- Y9Al3SO2 (P-3m1): DFT (r2SCAN) lattice constant a 6.859 Å, lattice constant c 8.403 Å, density 4.584 g/cm³, mean distance to the nearest neighbour 2.590 Å
- Ta (Cccm): rMS-RPBEl volume 18.2 Å³/atom; vs experiment: Ta (P-421m): volume 18.41 Å³/atom (diffraction)